monoclinic AgF₂ (space group P2₁/c), free-standing 2D crystal, 1 layer / PBE+D3(BJ) (remark: doubtful) / lattice parameter along the a axis: 3.950 angstrom
trigonal MgAl₂ (space group P3̄m1) / DFT (PBEsol) / lattice parameter along the a axis: 2.976 angstrom / c: 14.22 angstrom
tetragonal HfZrSi₂O₈ (space group I4̄) / DFT (PBE) / lattice parameter along the a axis: 4.763 angstrom / c: 10.60 angstrom / mass per unit volume: 6.271 g/cc / mean distance to the closest neighbouring atom: 1.746 angstrom / mean bond length at the Hf site for 8-fold coordination: 2.214 angstrom
monoclinic InGa₄N₅ (space group C2/m) / DFT (PBEsol) / lattice parameter along the a axis: 5.277 angstrom / unit cell dimension b: 3.048 angstrom / c: 12.61 angstrom / mass per unit volume: 7.670 g/cc / mean distance to the closest neighbouring atom: 2.140 angstrom / mean bond length at the Ga site for 6-fold coordination: 2.130 angstrom
trigonal Ga₅AlN₃P₃ (space group P3m1), Si dopant on a N site (Si_N) (next to 3 Al and 1 Ga), 1 in 9 / DFT (r2SCAN) / lattice parameter along the a axis: 3.546 angstrom / c: 17.56 angstrom / mean distance between the dopant and its 4 nearest neighbours: 2.410 angstrom / volume change per atom: 3.717 %
fcc Cu, substitutional Ag impurity (Ag_Cu), 1 in 27 / DFT (r2SCAN) / lattice parameter along the a axis: 3.603 angstrom / mean distance between the dopant and its 12 nearest neighbours: 2.591 angstrom / volume change per atom: 2.035 %
trigonal GaAl₂ (space group P3̄m1), Ge dopant on a Ga site (Ge_Ga), 1 in 9 / DFT (PBEsol) / lattice parameter along the a axis: 2.869 angstrom / mean distance between the dopant and its 12 nearest neighbours: 2.879 angstrom / volume change per atom: 0.196 %
hexagonal Ta₃AlC₂ (space group P6₃/mmc), B dopant on a C site (B_C), 1 in 16 / DFT (PBE) / lattice parameter along the a axis: 3.108 angstrom / c: 19.24 angstrom / mean distance between the dopant and its 6 nearest neighbours: 2.223 angstrom / volume change per atom: 0.370 %
Ti₃S₅Se, free-standing 2D crystal / DFT (PBEsol) / lattice parameter along the a axis: 3.366 angstrom / unit cell dimension b: 17.54 angstrom / thickness t measured between outermost atomic centres: 3.029 angstrom
β-TiBr₃ / PBE+D3(BJ) / lattice parameter along the a axis: 6.556 angstrom / c: 5.886 angstrom [experimental value: a = 6.595, c = 6.095 Å (powder)]
rhombohedral GeBiSbSe₄ (space group R3m), Sn dopant on a Bi site (Sn_Bi), 1 in 4 / rev-vdW-DF2 / lattice parameter along the a axis: 4.039 angstrom / c: 38.95 angstrom / mean distance between the dopant and its 6 nearest neighbours: 2.950 angstrom / volume change per atom: -1.373 %
YRh2 (space group Fd-3m) / DFT (PBEsol) / lattice parameter along the a axis: 7.446 angstrom [experimental value: a = 7.459 Å (C15 Cu2Mg type)]
WMoSe₃S, free-standing 2D crystal / DFT (PBEsol) / lattice parameter along the a axis: 3.237 angstrom / unit cell dimension b: 5.600 angstrom / mean distance to the closest neighbouring atom: 2.454 angstrom / thickness t measured between outermost atomic centres: 3.388 angstrom / mean bond length at the S site for 3-fold coordination: 2.394 angstrom
PtTe (space group R-3m), Sb substituting for Te, 1 in 14 / r2SCAN+D3(BJ) / lattice parameter along the a axis: 3.958 angstrom / c: 20.07 angstrom / mean distance between the dopant and its 3 nearest neighbours: 2.600 angstrom / volume change per atom: -0.373 %
trigonal TaMoS₂Se₂ (space group P3m1), As dopant on a S site (As_S) (next to 3 Ta), 1 in 8 / PBE+D3(BJ) / lattice parameter along the a axis: 3.291 angstrom / c: 12.39 angstrom / mean distance between the dopant and its 3 nearest neighbours: 2.573 angstrom / volume change per atom: 0.393 %
alpha-CaH₂, Sb dopant on a Ca site (Sb_Ca), 1 in 8 / DFT (PBEsol) / lattice parameter along the a axis: 5.598 angstrom / unit cell dimension b: 3.640 angstrom / c: 6.653 angstrom / mean distance between the dopant and its 9 nearest neighbours: 2.477 angstrom / volume change per atom: -1.315 %
rock-salt MgS (space group Fm-3m), Sb substituting for S, 1 in 27 / DFT (r2SCAN) / lattice parameter along the a axis: 5.237 angstrom / mean distance between the dopant and its 6 nearest neighbours: 2.771 angstrom / volume change per atom: 1.968 %
rutile-type MgH₂, Cu dopant on a Mg site (Cu_Mg), 1 in 16 / DFT (r2SCAN) / lattice parameter along the a axis: 4.436 angstrom / c: 2.980 angstrom / mean distance between the dopant and its 6 nearest neighbours: 1.774 angstrom / volume change per atom: -1.929 %
orthorhombic ZnGa₂S₂Se₂ (space group Cmm2) / DFT (LDA) / lattice parameter along the a axis: 7.381 angstrom / unit cell dimension b: 7.519 angstrom / c: 5.342 angstrom
rock-salt SnTe (space group Fm3̄m), Ge dopant on a Sn site (Ge_Sn), 1 in 16 / DFT (PBEsol) (remark: doubtful: the cells may differ in a second way, such as a distortion that only some of them made, so their differences needn't come from the stated change) / lattice parameter along the a axis: 6.275 angstrom / mean distance between the dopant and its 6 nearest neighbours: 3.064 angstrom / volume change per atom: -0.158 %
monoclinic Ge₃Si₃N₈ (space group C2) / DFT (PBE) / lattice parameter along the a axis: 9.430 angstrom / unit cell dimension b: 6.686 angstrom / c: 6.620 angstrom / mass per unit volume: 4.614 g/cc / mean distance to the closest neighbouring atom: 1.773 angstrom / β (conventional cell): 134.4 degrees
hexagonal AlB₂ (space group P6/mmm), Fe dopant on an Al site (Fe_Al), 1 in 8 / DFT (PBEsol) / lattice parameter along the a axis: 2.984 angstrom / c: 3.210 angstrom / mean distance between the dopant and its 12 nearest neighbours: 2.332 angstrom / volume change per atom: -2.549 %
orthorhombic Si₂N₂O (space group Cmc2₁), Ga dopant on a Si site (Ga_Si), 1 in 12 / DFT (PBE) / lattice parameter along the a axis: 9.049 angstrom / unit cell dimension b: 5.579 angstrom / c: 4.943 angstrom / mean distance between the dopant and its 4 nearest neighbours: 1.884 angstrom / volume change per atom: 2.486 %
orthorhombic TaWN₂ (space group Pmm2) / DFT (PBEsol) / lattice parameter along the a axis: 2.862 angstrom / unit cell dimension b: 2.888 angstrom / c: 4.996 angstrom